CrMn2Cl6 (C2/m)
functional: B1WC
largest spin moment on one atom: 4.533 μB

HfMo3Ti2N6 (P3m1)
functional: SG4
density of states within about 0.4 eV of the Fermi level: 0.425 states/eV per atom

UAsTe (P4/nmm)
functional: HSE06
volume: 25.3 Å³ per atom
measured: volume = 25.36 Å³/atom (diffraction)

FeCoNi₂ (Imm2)
functional: PET-OMat-S (machine-learned potential)
volume: 11.0 Å³ per atom